crystal & space group & system & experimental value & method & remark & result \\
\hline
tetragonal Ba$_{3}$PtO$_{4}$ & #139 & - & - & DFT (r2SCAN) & - & formation energy per atom -2.29 eV/atom \\
MgCu2Ga & P4/mmm & +2.4% shear strain between [100] and [001] & - & SevenNet-l3i5 (machine-learned potential) & doubtful: it relaxed to a cell whose proportions differ from the given one's by over 8% & strain-induced change in total energy 0.899 meV/atom; shear stress σ$_{s}$ 0.843 GPa \\
rhombohedral BaSnS$_{3}$ & #167 & - & - & DFT (LDA) & doubtful: it includes the strain energy of another functional's geometry & formation energy per atom -1.16 eV/atom \\
monoclinic Ca$_{2}$N$_{2}$Cl & #15 & - & - & hybrid DFT (HSE06) & - & min. optical phonon freq. at Γ (imag. as negative) 109.7 1/cm \\
cubic MoMn$_{2}$Al & #225 & (001) biaxial strain, ε = -3% & - & DFT (PBEsol) & without LO-TO splitting & maximum zone-center phonon frequency (no LO-TO splitting) 389 1/cm \\
tetragonal Mn$_{2}$P (dimanganese phosphide) & #140 & strained +2.4% in shear between [001] and [110] & unstrained Mn2P (P-62m): band gap 0 eV (a metal, no gap) & DFT (r2SCAN) & - & theoretical band gap E$_{g}$ 0.00 eV \\
La3Sc2P4As & Immm & - & - & DFT (PBEsol) & - & K$_{0}$ 80 GPa \\
orthorhombic GaB$_{4}$N$_{3}$P$_{2}$ & #44 & - & - & hybrid DFT (HSE06) & - & theoretical E$_{g}$ (direct) 1.795 eV \\
orthorhombic Ta$_{3}$Nb$_{3}$Ir$_{2}$ & #25 & - & - & OFR2 & - & average DOS within approximately ±0.2 eV of the Fermi level 0.509 states/eV per atom \\
AuLiCuPSe4 & I-4 & +1% uniaxial strain along [001] & - & hybrid DFT (HSE06) & - & theoretical E$_{g}$ (direct) 1.497 eV; strain-induced change in total energy 0.217 meV/atom; longitudinal stress in uniaxial tension (+) or compression (−) 0.316 GPa \\
rhombohedral LiScPb$_{2}$O$_{6}$ & #146 & ε = +1.6% along [11-20], all other strain components zero & - & DFT (PBEsol) & - & strain-induced change in total energy 1.836 meV/atom; longitudinal stress in uniaxial tension (+) or compression (−) 2.908 GPa \\
orthorhombic TiMo$_{2}$ & #63 & - & - & MS-PBEl & - & average DOS within approximately ±0.2 eV of the Fermi level 0.853 states/eV per atom \\
monoclinic SrH$_{2}$CaO$_{2}$BrCl & #8 & - & - & DD-r²SCANH & - & theoretical E$_{g}$ (direct) 7.874 eV \\
monoclinic In$_{8}$SnPb & #12 & (010) biaxial strain, ε = -1.6% & - & hybrid DFT (HSE06) & - & average DOS within approximately ±0.2 eV of the Fermi level 0.399 states/eV per atom; mean in-plane normal stress in the tension-positive convention -0.864 GPa \\
tetragonal FeCuN & #129 & - & - & r²SCAN+SOC & - & theoretical band gap E$_{g}$ 0.00 eV \\
tetragonal GaAlNP & #115 & - & - & DFT (PBEsol) & - & average DOS within approximately ±0.2 eV of the Fermi level 0.094 states/eV per atom; G$_{VRH}$ 63.09 GPa; aggregate Young's modulus Y (VRH) 161.5 GPa; C$_{11}$ 212.2 GPa; C$_{12}$ 62.72 GPa; C$_{13}$ 95.45 GPa \\
tetragonal TiAgAl$_{2}$ & #123 & - & - & DFT (PBEsol) & without LO-TO splitting & maximum zone-center phonon frequency (no LO-TO splitting) 293 1/cm \\
rocksalt zirconium carbide & - & - & formation enthalpy -47 kcal/mol (single crystal, 298.15 K) & PET-MAD-S 1.6 (machine-learned potential) & - & formation energy per atom -1.05 eV/atom \\
cubic ZrNbGa$_{4}$ & #216 & - & - & DFT (r2SCAN) & - & ρ 7.929 g cm⁻³; average nearest-neighbour interatomic distance 2.725 angstrom; lattice parameter a 7.293 angstrom; mean separation ⟨d⟩ between gallium and its 6 closest neighbors 2.578 angstrom \\
tetragonal Hf$_{5}$Ru$_{3}$ & #123 & - & - & DFT (LDA) & - & formation energy per atom -0.57 eV/atom \\
monoclinic MgYTeSe & #8 & - & - & hybrid DFT (HSE06) & - & average DOS within approximately ±0.4 eV of the Fermi level 0.418 states/eV per atom \\
monoclinic Pt$_{3}$TeS$_{5}$ & #8 & - & - & vdW-DF-C09 & - & average DOS within approximately ±0.2 eV of the Fermi level 0.154 states/eV per atom \\
rhombohedral HgZn$_{3}$SeTe$_{3}$ & #160 & - & - & DFT (PBEsol) & - & K$_{0}$ 50 GPa \\
cubic MgAuIn & #216 & - & - & DFT (PBEsol) & - & K$_{0}$ 73 GPa \\